First-principles data

hexagonal CSbV2 [P63/mmc]
functional: PBEsol
remark: without LO-TO splitting
highest-frequency Γ mode without LO–TO splitting: 671 cm-1

hexagonal AgBaSb [P63/mmc]
functional: r2SCAN
remark: without LO-TO splitting
highest-frequency Γ mode without LO–TO splitting: 142 cm-1

orthorhombic O2Si [Pnma]
functional: PBEsol
remark: without LO-TO splitting
highest-frequency Γ mode without LO–TO splitting: 989 cm-1
measured: O2Si (P42/mnm): highest zone-centre phonon 966.2 cm⁻¹ (Raman)

monoclinic AlHg2 [P21/m]
functional: PET-OMAD-S (machine-learned potential)
remark: without LO-TO splitting
highest-frequency Γ mode without LO–TO splitting: 232 cm-1